First-principles data

HSE06 gives rhombohedral AlBiO3 [R3c] a calculated minimum direct energy gap of 4.22 eV, a calculated density of 8.49 g cm⁻³ and an E_hull (compound itself excluded from the hull) of 70 meV per atom. Experimentally, it has a density of 8.201 g/cm³ (perovskite, from unit-cell volume).
HSE06 predicts that In2CuLiSe4 [I-4] has a calculated minimum direct energy gap of 1.53 eV. In experiments on In2CuLiSe4 (alloy, I-42d), the band gap is 1.5 eV.
HSE06 predicts that HgGa4As4S [R3m] has a calculated minimum direct energy gap of 1.15 eV.
HSE06 gives trirutile zinc tantalate a calculated minimum direct energy gap of 4.54 eV. Experimentally, ZnTa2O6 (Pbcn) has a band gap of 4.36 eV.
HSE06 predicts that Mn4O7 [P-1] has a calculated minimum direct energy gap of 2.39 eV.
HSE06 predicts that Cu2MgIn2S5 [Cm] has a calculated minimum direct energy gap of 1.29 eV.
HSE06 predicts that calcium-ferrite-type CaGa2O4 [Pnma] has a calculated minimum direct energy gap of 5.13 eV.
HSE06 predicts that ordered ZnTe0.25Se0.75 [R3m] has a calculated minimum direct energy gap of 1.52 eV.
HSE06 predicts that SnZn2GeN4 [Pmn21] has a calculated minimum direct energy gap of 1.98 eV, a calculated density of 6.36 g cm⁻³ and an E_hull (compound itself excluded from the hull) of 25 meV per atom.
HSE06 gives Gd4Mo4O11 [Pbam] a calculated minimum direct energy gap of 0.75 eV.
HSE06 gives Ti3PbO7 [P21/m] a calculated minimum direct energy gap of 3.67 eV and a calculated SOC-corrected band gap of 3.33 eV.
HSE06 gives HoCsTe2 [R-3m] (remark: 4f levels left out) a calculated minimum direct energy gap of 2.68 eV.
HSE06 gives TiLaSbO6 [P312] a calculated minimum direct energy gap of 4.88 eV, a calculated SOC-corrected band gap of 4.74 eV, a calculated density of 5.51 g cm⁻³ and an E_hull (compound itself excluded from the hull) of -13 meV per atom.
HSE06 predicts that potassium monophosphide [P212121] has a calculated minimum direct energy gap of 1.82 eV.
HSE06 gives Rb2CdSnTe4 [I-42m] a calculated minimum direct energy gap of 1.88 eV.
HSE06 gives Zn6VO16P3 [P1] a calculated minimum direct energy gap of 5.22 eV.